Calculated properties

SrV2Bi2O7 (space group R32); PBE+U; maximum local spin moment: 1.820 μB
CaMnC2O6 (space group #148); DFT (r2SCAN); maximum local spin moment: 4.571 μB
K2NiO2 (space group #139), -3.6% equibiaxial strain in (001); HSE03; maximum local spin moment: 1.408 μB
Cr2O3 (space group R-3c), +2.25% uniaxial strain along [11-20], other dimensions held; DFT-PBEsol; maximum local spin moment: 2.153 μB; strain-induced change in total energy: 4.458 meV/atom; longitudinal stress in uniaxial tension (+) or compression (−): 6.798 GPa; vs measured: unstrained Cr2O3 (corundum, R-3c): ordered moment 2.8 μB (for Cr, neutron diffraction)
SrCa3Fe2O6 (space group #8); DFT (r2SCAN); maximum local spin moment: 3.540 μB
EuCrAl3 (space group P63/mmc); PBE+U; maximum local spin moment: 6.700 μB
CrTaO4 (space group Cmmm), -3% biaxial strain in the (001) plane, other dimensions held; DFT-PBEsol; maximum local spin moment: 2.626 μB
LiFeGeO4 (space group #180); PBE+U; maximum local spin moment: 4.260 μB
MnBi2Te4 (space group #166), ε_[11-20] = +1.5%, uniaxial; DFT (LDA) (remark: not the ground state); maximum local spin moment: 4.596 μB; vs measured: unstrained MnBi2Te4 (R-3m): ordered moment 4.04 μB (for Mn, 10 K, neutron powder diffraction)
Cs2AgTiF6 (space group #225), at 3 gigapascals; hybrid DFT (HSE06); maximum local spin moment: 0.924 μB
RbNiCl3 (space group P63/mmc), -2.25% biaxial strain in the (0001) plane; B3LYP; maximum local spin moment: 1.632 μB; vs measured: unstrained RbNiCl3 (P63/mmc): ordered moment 1.3 μB (for Ni, extrapolated to 0 K, neutron diffraction)
TlCrF5 (space group #31); PBE+U; maximum local spin moment: 2.930 μB
Li2HgCrF7 (space group #46); PBE+U; maximum local spin moment: 2.900 μB
FeMnVO6 (space group #102); PBE+U; maximum local spin moment: 4.270 μB
Cd3MnTe4 (space group #25), +4.5% biaxial strain parallel to (001), zero out-of-plane strain; B3LYP; maximum local spin moment: 4.515 μB
Hf3Co3Ge2Si (space group #189); DFT-PBE (remark: doubtful); maximum local spin moment: 0.182 μB
Cs3Rb5MnO6 (space group Cc); PBE+U; maximum local spin moment: 3.010 μB
Eu2SrIrO6 (space group #225); DFT-PBEsol; maximum local spin moment: 6.478 μB
NaMn2InSe4 (space group I-42m); PBE+U; maximum local spin moment: 4.541 μB
cubic copper(II) chromite; DFT-PBE; maximum local spin moment: 2.243 μB; vs measured: CuCr2O4 (Fddd): ordered moment 2.61 μB (for Cr, 2 K, neutron powder diffraction)
BeFe5O8 (space group #216); PBE+U; maximum local spin moment: 4.170 μB
ScFe2Si3 (space group #139); DFT-PBE; maximum local spin moment: 1.680 μB
corundum vanadium(III) oxide, -0.75% equibiaxial strain in (0001); DFT (LDA); maximum local spin moment: 0.822 μB; vs measured: unstrained V2O3 (R-3c): ordered moment 1.2 μB (for V)
Co4SiO7 (space group #173); PBE+U; maximum local spin moment: 2.670 μB